First-principles data

Calculations on LiAgI2 (P4/mmm) with r2SCAN yield a volume of 28.4 Å^3/atom.
With optB86b-vdW, we obtain for BiSCl (Pnma) a volume of 27.4 Å^3/atom. Measurements on BiSCl (Pnma) find a volume of 25.33 Å³/atom (diffraction).
Calculations on NaMgBi (Pnma) with HSE06+D3 yield a volume of 25.8 Å^3/atom.
With r2SCAN, we obtain for KBa3Bi4O12 (R-3m) a volume of 16.2 Å^3/atom.
With r2SCAN+rVV10, we obtain for double perovskite Cs2NaScBr6 a volume of 33.1 Å^3/atom.
Calculations on SbAs (P63mc) with r2SCAN+rVV10 yield a volume of 35.7 Å^3/atom. Experiment gives SbAs (R-3m) a volume of 25.35 Å³/atom (diffraction).
With r2SCAN, we obtain for LaBiI2Cl (P-3m1) a volume of 40.4 Å^3/atom.
With r2SCAN, we obtain for cuprite-type Pd2O a volume of 14.9 Å^3/atom.
With r2SCAN, we obtain for Pd7Be (R3) a volume of 14.4 Å^3/atom.
With r2SCAN+rVV10, we obtain for PbSb2Te4 (P-3m1) a volume of 35.5 Å^3/atom.
Calculations on KIrCdH6 (F-43m) with r2SCAN yield a volume of 11.7 Å^3/atom.
With r2SCAN+rVV10, we obtain for TlPb2BiTe4 (Cmmm) a volume of 34.4 Å^3/atom.